Within DD-RSH-CAM with spin-orbit coupling, Ag2F2SSeSr2 [P4/nmm] is found to have a computed excess of the smallest direct bandgap over the fundamental bandgap at the DD-RSH-CAM level of 0.00 eV.

Within r²SCAN+rVV10, Se5Sn2Sr(100) [Pbam] is found to have a surface energy of 0.4 J m-2.

Within HSE06, Ca4Ni3O10 [Pbca] is found to have a computed smallest direct band-gap energy E_g,dir of 2.52 eV.

Within r2SCAN, BaHMo3OS3 [P21/m] is found to have a density of 5.15 g/cm3, a formation energy with respect to competing phases of -7 meV atom⁻¹ and an atomisation energy per atom of 4.94 eV/atom.

Within r2SCAN, a neutral N-site vacancy in Ca7Hf6MnN14 [R-3] is found to have a total magnetic moment change ΔM upon vacancy formation of 1 Bohr magnetons.

Within HSE06, GeNaSe5Sr5 [Pm] is found to have a computed electronic band gap of 2.0 eV.

Within an estimate of Ce³⁺'s light (r²SCAN+U ΔSCF and a learned potential's force constants, scaled to measurement), Cl5Gd3O6Si2 [C2/m] is found to have an estimated Ce³⁺ 5d–4f photoluminescence (PL) energy of 3.37 eV.

NNi3(010) [Cmmm] was studied in r2SCAN, where its surface energy equals 0.8 J m-2.

Mg2Se8Sn2Ti [P212121] was studied in r2SCAN, where its G equals 20 GPa and its E equals 53 GPa.

Within r2SCAN, ScNiB4 [I4/mmm] is found to have a total magnetic moment per atom of 0.0 μB per atom.

Within the study of a defect (r²SCAN+rVV10, against HSE06's band edges, with one trapped carrier's self-interaction removed), Li substituting for Mg in CdMgTe2 [I-42d] is found to have a formation energy of the defect with the Fermi level at mid-gap, under growth conditions that favour it of 0.19 eV.

Within r²SCAN+rVV10, AsRh2Y [Pnma] is found to have a formation energy per atom of -1.0 eV/atom.